[r2SCAN] α-Zr₂N₂S: formation energy per atom = -1.98 eV/atom
[r²SCAN+U] sodium metavanadate (space group I4₁): formation energy per atom = -2.18 eV/atom; vs observed: NaVO3 (C2/c): formation enthalpy = -1148 kJ/mol (298 K, Barin's thermochemical tables)